Calculated properties

crystal & symmetry & theory & result & measured \\
\hline
lanthanum borate & C2/c & HSE06 & theoretical least direct gap 6.67 eV & - \\
graphitic zinc oxide & - & HSE06 & volume 11.4 Å³/atom & ZnO (P63mc): volume = 11.90 Å³/atom (298 K, diffraction) \\